We ran r²SCAN+D3(BJ) on Hf₃TeS₅ (space group P31m, No. 157) and found that its mean electron mass is 0.59 m_e. When Pd₂Si₅GeP₄ (space group P1, No. 1) (-3% strain applied along the [010] axis) is calculated with CHGNet 0.3.0 (machine-learned potential), the energy relative to the unstrained cell is 2.102 meV/atom and the uniaxial stress, positive in tension is -1.246 GPa. When orthorhombic ZrCaO₃ (space group Pnma, No. 62) (12 GPa) is calculated with GW (G₀W₀@HSE06), the computed smallest direct gap is 6.492 eV. We ran GGA-PBEsol on AlV₂ (space group I4/mmm, No. 139) (remark: without LO-TO splitting) and found that its top optical phonon is 353 cm-1. When HgZnCd₄S₆ (space group P1, No. 1) is calculated with SevenNet-0+D3(BJ) (machine-learned potential), the energy of formation is -0.6 eV/atom. When AuPt₂Te₆ (space group P3̄1m, No. 162) is calculated with HSE, the computed band gap is 0.0 eV. Experiment gives FeSi2 (Cmce) a = 9.879, b = 7.801, c = 7.837 Å (polycrystal, 295 K, powder X-ray diffraction, on the paper's own axes). Experiment gives unstrained FeSi2 (β, Cmce) a density of 4.93 g/cm³ (300 K). When beta-FeSi₂ (biaxial ε∥ = -1%, (010) plane) is calculated with HSE, the lattice constant a is 9.680 Å, the lattice constant b is 7.692 Å, the lattice constant c is 7.650 Å, the density is 5.225 g/cm³, the mean distance to the nearest neighbour is 2.288 Å and the shortest distance from Fe to its first shell of neighbours is 2.286 Å. When Sn₃Ag₈ (space group C2/m, No. 12) is calculated with GGA-PBEsol (remark: without LO-TO splitting), the top optical phonon is 146 cm-1. When Zr₂WTaS₈ (space group P3m1, No. 156) is calculated with rVV10, the lowest optical phonon at the zone centre (negative if imaginary) is 13.45 cm⁻¹. We ran r²SCAN+rVV10 on Ge₃PO₄F₃ (space group R3, No. 146) and found that its energy of formation is -2.1 eV/atom. We ran r²SCAN on Nb₃Hf₂Te₄ (space group Cm, No. 8) and found that its lattice constant a is 14.77 Å, its lattice constant b is 3.799 Å, its lattice constant c is 10.46 Å, its density is 9.151 g/cm³, its mean distance to the nearest neighbour is 2.852 Å and its β of the conventional cell is 134.9 °. When RuRb₄O₄ (space group C2/m, No. 12) is calculated with vdW-DF-cx (remark: doubtful: it includes the strain energy of another functional's geometry), the energy of formation is -1.4 eV/atom. We ran vdW-DF on Al₂Ga₆Se₅S₃ (space group P3m1, No. 156) (4 GPa) and found that its computed smallest direct gap is 1.712 eV. When Ti3Fe2Pd (space group P4/mmm) is calculated with r²SCAN, the volume is 14 Å³/atom. We ran BEEF-vdW on MnFe2Si (space group Fm-3m) (remark: doubtful: the average over energy may be far from the value at the Fermi level itself, and can even change the other way) and found that its density of states within about 0.2 eV of the Fermi level is 1.032 states/eV per atom. When B2SbAs (space group Cm) (Cm order with 50% unlike pairs) is calculated with MN15-L, the computed band gap is 0.8 eV.